PbCO3 [Pmmn]
functional: LMBJ
theoretical smallest direct gap: 5.209 eV
experiment: PbCO3 (Pnma): band gap 4.4 eV

Cs2H2SSe [P-1], at 1.5 GPa
functional: revPBE0
theoretical smallest direct gap: 4.770 eV
median energy of the optical transitions: 9.737 eV

GaInCuAgSe4 [I-4]
functional: r2SCAN0
theoretical smallest direct gap: 1.919 eV

argutite (GeO2), +1% uniaxial strain along [100], other dimensions held
functional: GW (G0W0 from PBE)
theoretical smallest direct gap: 3.493 eV
experiment: unstrained GeO2 (rutile, P42/mnm): optical gap 5.35 eV (direct-allowed transition)

stannite CdCu2GeSe4 [I-42m], -1.2% uniaxial strain along [110]
functional: HSE06 hybrid DFT
theoretical smallest direct gap: 0.884 eV
experiment: unstrained CdCu2GeSe4 (α, stannite type, I-42m): band gap 1.29 eV

Ir2SbAsS2 [P21], +6.75% shear strain between [100] and [010]
functional: r2SCAN meta-GGA
theoretical smallest direct gap: 1.696 eV

C4H10N2O4 [Pccn]
functional: HISS
theoretical smallest direct gap: 7.944 eV

BiSb3SeTe5, two-dimensional structure, +4% uniaxial strain in its plane, at right angles to a shortest lattice vector, other dimensions held
functional: HSE06@PBE
theoretical smallest direct gap: 1.250 eV

SrWO4 [I41/amd], on the lattice of BaWO4
functional: DD-r2SCANH
theoretical smallest direct gap: 8.065 eV

scheelite VLuO4, +2.25% shear strain between [001] and [100]
functional: EV93
theoretical smallest direct gap: 2.689 eV
experiment: unstrained VLuO4 (I41/amd): band gap 3.8 eV (single crystal)

LiLa2TaO6 [P21/c]
functional: HSE06 hybrid DFT
theoretical smallest direct gap: 5.672 eV

TaCu3S3Te [R3m], +2% uniaxial strain along [1-100]
functional: SCAN+rVV10
theoretical smallest direct gap: 2.318 eV

chalcopyrite GaAgTe2, +1% uniaxial strain along [110]
functional: AM05
theoretical smallest direct gap: 0.389 eV
experiment: unstrained GaAgTe2 (I-42d): band gap 1.32 eV

Rb2AsGeH [P21/m], on the lattice of Rb2AsSnH
functional: HSE06 hybrid DFT
theoretical smallest direct gap: 0.430 eV

B-Ta2O5 [C2/c], +0.75% uniaxial strain along [100]
functional: GW (G0W0 from r2SCAN)
theoretical smallest direct gap: 4.854 eV
experiment: unstrained Ta2O5 (Amm2): band gap 4.0 eV (powder, diffuse reflectance)

C7H3F2N [P21/m], at 6 GPa
functional: GW (G0W0 from PBEsol)
theoretical smallest direct gap: 5.176 eV

C15Bi2O15W3 [P-1]
functional: DFT-LDA
theoretical smallest direct gap: 2.054 eV

Tl2GeI4 [I4/mmm]
functional: evGW0@r2SCAN
theoretical smallest direct gap: 1.140 eV

GaAlO3 [C2/c]
functional: HSE06 hybrid DFT
theoretical smallest direct gap: 5.062 eV
experiment: GaAlO3 (alloy, R-3c): band gap 6.45 eV (film, XPS energy-loss onset)

montroydite (HgO), -0.75% uniaxial strain along [100]
functional: r2SCAN+D3(BJ)
theoretical smallest direct gap: 1.814 eV

InAl5P2As4 [P3m1]
functional: DFT (PBEsol)
theoretical smallest direct gap: 1.159 eV

3R-MoSe2 [R3m]
functional: GFN1-xTB (tight binding)
remark: doubtful: it relaxed to a cell whose proportions differ from the given one's by over 8%
theoretical smallest direct gap: 1.205 eV
experiment: MoSe2 (2H, P63/mmc): smallest direct gap 1.69 eV (single crystal, 77 K, A exciton series limit, E perpendicular to c, exciton absorption series)

Co4AsP3S4 [Cm]
functional: GW (G0W0 from HSE06)
remark: doubtful
theoretical smallest direct gap: 1.568 eV

antifluorite Mg2C, +1% uniaxial strain along [111]
functional: HSE06 hybrid DFT
theoretical smallest direct gap: 2.301 eV
energy relative to the unstrained cell: 0.626 meV/atom
uniaxial stress, positive in tension: 1.485 GPa

AlScLi2O4 [R-3m]
functional: DFT (PBEsol)
theoretical smallest direct gap: 3.319 eV

Ag2PbS3 [Cc]
functional: r2SCAN meta-GGA
remark: doubtful: the gap is so narrow that the bands may be crossed or inverted
theoretical smallest direct gap: 0.077 eV

Al4In2As5P [P3m1]
functional: optB88-vdW
theoretical smallest direct gap: 1.022 eV

Al2Ag2S3Te [C2]
functional: N12-SX
theoretical smallest direct gap: 2.708 eV

RhGeS [P21/c]
functional: HSE06 hybrid DFT
theoretical smallest direct gap: 0.758 eV

LuCaNaF6 [P3]
functional: r2SCAN+rVV10
theoretical smallest direct gap: 7.985 eV

C16H16N2O4 [P-1]
functional: HSE06+D3(BJ)
theoretical smallest direct gap: 4.725 eV

C22H18O2 [P-1]
functional: HSE06+D3(BJ)
theoretical smallest direct gap: 3.085 eV